Formula; Symmetry; Case; lab value; Method; Bulk elastic modulus [GPa]
B3 zinc oxide; -; -; ZnO (zincite, P63mc): bulk modulus 143.5 GPa (single crystal, 298 K, adiabatic); PBEsol; 145
ScInN2; P3m1; -; -; PET-OMat-S (machine-learned potential); 128
rock-salt tantalum carbide; Fm-3m, No. 225; at p = 5 GPa; TaC (Fm-3m) at ambient pressure: bulk modulus 344 GPa (room-temperature experiment of Brown et al. 1966); PET-OMAD-S (machine-learned potential); 328
distrontium silicide; Pnma, No. 62; -; -; PET-OMAD-S (machine-learned potential); 29